Computed values

Within GGA-PBEsol, triclinic SnHfGe₂Si₂N₈ in P1 (remark: doubtful) is found to have a ΔHf of -0.57 eV/atom.
Within GGA-PBEsol, the (110) surface of D03 Fe3Ga in Fm-3m (4.0 Å film) is found to have a workfunction of 4.65 eV.
Within SevenNet-0 (machine-learned potential), CsK3Ag2Bi2 in Pm is found to have a volume of 39.1 Å3/atom.
Within r²SCAN, a substitutional germanium impurity at the aluminum site (GeAl) (next to 2 Ag, 6 Al and 4 Cu) in monoclinic Al₂CuAg in P2/m (under +2.4% of biaxial strain in the (001) plane (on the ordered crystal's own axes), 25% Ge) is found to have a N(E) within ~0.4 eV of EF of 0.315 states/eV per atom.
A (100) film of Pd2PtCo3O6 (about 13 Å thick (on the ordered crystal's own axes)) was studied in r²SCAN, where its workfunction equals 5.57 eV.
Within r²SCAN, the (1 0 0) monoclinic Fe₅Mn surface in P2/m (4.8 Å film) (remark: doubtful: it includes the strain energy of another functional's geometry) is found to have an E_surf of 2.93 J/m2.
cubic Ga₂Au in Fm3̄m was studied in PET-OMAD-S (machine-learned potential), where its ΔHf equals -0.24 eV/atom.
A substitutional gallium impurity at the cadmium site (GaCd) in cubic CdAuLi₂ in Fm3̄m (1 in 8) was studied in GGA-PBEsol, where its energy of substitution equals 0.04 eV.
K2MnTe2 in Ibam was studied in GGA-PBE, where its magnetic moment per atom equals 1.00 μB/atom.
A 2D slab of hexagonal ordered In₀.₅Ga₀.₅S in P6₃mc (4 layers) was studied in LDA (remark: doubtful), where its E_vac − E_CBM equals 5.87 eV.
monoclinic ordered Mg₀.₅Cd₀.₅Cu₂SiSe₄ in Pm was studied in GGA-PBEsol, where its ΔHf equals -0.44 eV/atom.
Within SevenNet-0+D3(BJ) (machine-learned potential), a substitutional antimony impurity at the silicon site (SbSi) in tetragonal SiC in I4̄m2 (under +0.5% of biaxial strain in the (001) plane, 1 in 16) is found to have an energy of substitution of 3.15 eV.
Within r²SCAN, TlSe-type InTlTe₂ is found to have a mass density of 6.989 g/cm^3, an average distance from each atom to its closest neighbor of 3.035 Å, a cell parameter a of 8.659 Å, a c-axis lattice parameter of 7.281 Å and an average bond length from In to its 4 closest atoms of 2.833 Å. In experiments on it, a = 8.48, c = 7.189 Å (tetragonal TlSe-type (B37), powder, X-ray diffraction).
the (112̄0) trigonal ordered CdS₀.₅Se₀.₅ surface in P3m1 (6.3 Å film) was studied in HSE06@PBE, where its valence band maximum below the vacuum level equals 6.53 eV.
A substitutional cesium impurity at the barium site (CsBa) in cubic BaF₂ in Fm3̄m (25% Cs) was studied in PBEsol+D3, where its cell spin magnetic moment equals 1 Bohr magnetons and its largest local magnetic moment (spin contribution) equals 0.113 Bohr magnetons.
trigonal Au₃CsS₂ in P3̄m1 was studied in GGA-PBE (remark: doubtful), where its volume equals 33.5 Å3/atom. When Au3CsS2 (P-3m1) is measured, the volume is 28.11 Å³/atom (diffraction).
Within rev-vdW-DF2, the (1 1 0) rocksalt KH surface (15.9 Å film) is found to have a valence band maximum below the vacuum level of 3.58 eV.
the (0 1 0) orthorhombic ordered Mg₀.₅Cd₀.₅Se surface in Pmn2₁ (8.5 Å film) was studied in HSE06@PBE, where its E_vac − E_CBM equals 3.74 eV.
A neutral native carbon interstitial (Cᵢ) in zincblende TiC (54-atom cell, Ti-rich) was studied in r²SCAN (remark: doubtful: it includes the strain energy of another functional's geometry), where its E_form equals 1.70 eV.
Within GGA-PBEsol, a 2D slab of monoclinic ordered Sn₀.₅Ge₀.₅Se in P2₁/m (1 layer) is found to have a calculated direct band gap of 1.163 eV.
Within GGA-PBE, the (1 0 0) monoclinic ordered Hf₀.₅Ti₀.₅O₂ surface in C2 (9.7 Å film) is found to have a calculated Eg of 3.02 eV. In the lab, Hf0.5Ti0.5O2 (orthorhombic, Pbcn) shows an optical gap of 3.42 eV (film, annealed, indirect allowed transition, XPS Hf:Ti 0.38:0.62, optical absorption).
Within LDA, hexagonal Ba₃AgN in P6₃/mmc (remark: doubtful) is found to have a N(E) within ~0.4 eV of EF of 0.762 states/eV per atom.
the (112̄0) trigonal ordered In₀.₅Ga₀.₅As₀.₅P₀.₅ surface in P3m1 (6.2 Å film) was studied in r2SCAN+D4, where its E_vac − E_CBM equals 4.31 eV.
The (110) surface of NbCoPb in F-43m (4.2 Å film) was studied in GGA-PBE, where its workfunction equals 3.90 eV.
Within GGA-PBE, orthorhombic ordered Ga₀.₂₅In₀.₇₅Sb₀.₅As₀.₅ in Pmm2 (remark: doubtful: it includes the strain energy of another functional's geometry) is found to have a ΔE_mix vs. Pmm2 GaIn₃As₄ and Pmm2 GaIn₃Sb₄ of 21.08 meV/atom.
Within RPBE+D3, tetragonal AlIn₂As₃ in I4̄m2 is found to have a calculated direct band gap of 0.192 eV.
The neutral sulfur vacancy (VS) in a sheet of SnSSe (36-atom cell) was studied in GGA-PBE, where its geometric thickness (center to center of the outermost atoms) equals 3.523 Å, its avg. 1NN radial relaxation around the defect (+ outward, − inward) equals 0.150 Å and its maximum atomic displacement in the host lattice equals 0.554 Å.
Within r²SCAN, α-V2O5 in Pmmn (remark: doubtful: it includes the strain energy of another functional's geometry) is found to have a ΔHf of -2.49 eV/atom. In experiments on it, the formation enthalpy is -373 kcal/mol (298 K).
Within PBE+D3(BJ), Bi substituting for Pb in 4H-PbI2 in P63mc (1 in 8) (remark: doubtful: the moment doesn't fit the electron count, so bands are partly filled on this k-mesh) is found to have a cell spin magnetic moment of 0.556 Bohr magnetons and a largest local magnetic moment (spin contribution) of 0.176 Bohr magnetons.
Within AM05, a slab model of the (110) surface of CsI (about 11 Å thick, with Tl for the outermost Cs) is found to have a valence band maximum below the vacuum level of 5.56 eV.
the (1 0 0) tetragonal GaSb surface in I4̄m2 (16.6 Å film) was studied in GGA-PBEsol (remark: doubtful: it includes the strain energy of another functional's geometry), where its E_surf equals 0.47 J/m2.
Within PBE+D3(BJ), a substitutional iron impurity at the tungsten site (FeW) (next to 6 S) in trigonal ordered WS₁.₅Se₀.₅ in P3m1 (under +1% of biaxial strain in the (0001) plane, 1 in 8) is found to have a cell spin magnetic moment of 2 Bohr magnetons and a largest local magnetic moment (spin contribution) of 1.799 Bohr magnetons.